{"formula": "Cd3S2Se", "sg": "Imm2", "xc": "DFT-HSE06", "mean atomic volume [Å³/atom]": 27}
{"formula": "Cr2MoRh9", "sg": "P-3m1, No. 164", "xc": "DFT-PBEsol", "remark": "without LO-TO splitting", "ω_max(Γ) [cm^-1]": 265}
{"formula": "ZnHfN2", "sg": "P3m1, No. 156", "case": "P = 10 GPa", "xc": "DFT-HSE06", "theoretical smallest valence-to-conduction band gap at the same k-point [eV]": 4.147}
{"formula": "KAgC2", "sg": "P42/mmc", "xc": "DFT-r2SCAN", "remark": "without LO-TO splitting", "ω_max(Γ) [cm^-1]": 2035, "experiment": "KAgC2 (P4/mmm): highest zone-centre phonon = 1963 cm⁻¹ (Raman)"}